Task: estimate the r2SCANh result for RbInSe (space group Cmcm) (+1% [010] uniaxial strain).
Answer: calculated smallest direct gap 0.574 eV

Task: estimate the r2SCAN+rVV10 result for SnSTe (space group P6_3mc).
Answer: lowest zone-center optical phonon frequency (negative if imaginary) 25.07 cm^-1

Q: What does HISS give for Ba3NP (space group P63/mmc) (remark: doubtful: the cell is unstable against strain in DFT)?
A: The C11 is 74.64 GPa, the C12 is 17.96 GPa, the C13 is 10.88 GPa, the C33 is 86.88 GPa and the C44 is -19.08 GPa.

Q: What does PET-MAD-S 1.6 (machine-learned potential) give for Nb2CSi (space group Pmm2)?
A: The lowest zone-center optical phonon frequency (negative if imaginary) is 121.7 cm^-1.

Task: estimate the DFT-LDA result for Ti2MoAlN2 (space group Imm2) (12 GPa).
Answer: calculated E_gap 0.00 eV

Task: estimate the r2SCAN meta-GGA result for Mg2Cd2Zn2Te5Se (space group C2).
Answer: mean high-frequency relative permittivity 6.521 and long-wavelength index of refraction (isotropic average) 2.554

Q: What does DFT (PBEsol) give for L12-ordered CrPt3 (+1.5% biaxial strain parallel to (110)) (remark: without LO-TO splitting)?
A: The maximum zone-center phonon frequency (no LO-TO splitting) is 205 cm^-1.

Q: What does r2SCAN meta-GGA give for Gd3YO (space group Pm-3m) (0.5 GPa)?
A: The mean atomic volume is 25.5 Å³/atom.

Q: What does HSE12 give for ScAlTa2O8 (space group Imm2)?
A: The calculated E_gap is 4.89 eV.

Q: What does PET-MAD-S 1.6 (machine-learned potential) give for Rb2Ra2S2O (space group Cm)?
A: The GH is 12.09 GPa, the Hill-averaged Young's modulus is 30.14 GPa, the max. Γ phonon freq. (computed cell) is 315.8 cm^-1, the energy of mixing ΔE_mix (reference states: Rb2Ra2O3 and Rb2Ra2S3, both in space group C2/m) is 28.20 meV atom⁻¹, the ν_VRH is 0.247 and the polycrystalline longitudinal elastic wave velocity vl is 2.865 km/s.

Task: estimate the DFT (PBEsol) result for NbAu5 (space group Cmmm) (remark: without LO-TO splitting).
Answer: maximum zone-center phonon frequency (no LO-TO splitting) 170 cm^-1

Q: What does DFT (PBEsol) give for Rh2CuAl2 (space group P3m1)?
A: The calculated E_gap is 0.00 eV.

Q: What does DFT (PBEsol) give for CaAg2SiSe2S2 (space group C2)?
A: The bulk modulus K is 44 GPa.

Task: estimate the GW (G0W0@PBEsol) result for SnGe3S4 (space group Pm) (using the SnGe3Se4 cell parameters).
Answer: calculated smallest direct gap 2.046 eV
Experimentally, Ge0.75Sn0.25S (Pnma) has a smallest direct gap of 1.43 eV (nanostructure, diffuse reflectance).

Task: estimate the r2SCAN meta-GGA result for L12 Ni3Sn.
Answer: unit cell dimension a 3.692 Å, density 9.730 g/cc, average nearest-neighbour interatomic distance 2.610 Å and average distance from Ni to its 12 nearest neighbors 2.610 Å
In the lab, it shows a = 3.735 Å (diffraction).

Q: What does DFT-LDA give for Mg5S4Te (space group I-4m2)?
A: The directionally averaged hole effective mass (harmonic mean) is 0.599 m₀, the GH is 16.35 GPa, the Hill-averaged Young's modulus is 44.66 GPa, the C11 is 86.49 GPa and the C12 is 35.11 GPa.